r2SCAN+rVV10 gives a neutral aluminum monovacancy in LuYAl2O6 (Imm2, orthorhombic) (40-atom cell) a total magnetic moment per cell of 3 Bohr magnetons and a maximum local spin moment of 0.487 Bohr magnetons.
PBEsol gives the (010) surface of HfZrO4 (Pmmn) (7.2 Å film) a calculated lowest direct bandgap of 3.575 eV.
PBE predicts that the (001) facet of HfZrN2 (I4_1/amd, tetragonal) (4.5 Å film) (remark: doubtful: it includes the strain energy of another functional's geometry) has a surface energy γ of 1.4 J/m^2.
PBEsol gives a phosphorus atom occupying a selenium lattice site (site 1 of 3) in Hf2ZrSe6 (P-3m1, trigonal) (1 in 24) (remark: doubtful: it includes the strain energy of another functional's geometry) a substitution energy E_sub of 1.7 eV.
PBE gives a 2D form of Ga2SeS an a of 3.732 Å, an average distance from each atom to its closest neighbor of 2.437 Å, a geometric thickness (center to center of the outermost atoms) of 4.750 Å and a mean interatomic distance between selenium and its 3 nearest neighbouring atoms of 2.476 Å.
PW91 predicts that Hf2Zr3N5 (R-3m, rhombohedral) has a DOS within ~0.4 eV of EF of 0.318 states/eV per atom.
r2SCAN gives L10 CoPt a net magnetization of 1.2 μB per atom. When CoPt (P4/mmm) is measured, the net moment is 1.2 μB/atom.
rev-vdW-DF2 predicts that yttrium tritelluride (YTe3) (Cmcm, orthorhombic) has a DOS within ~0.2 eV of EF of 0.236 states/eV per atom.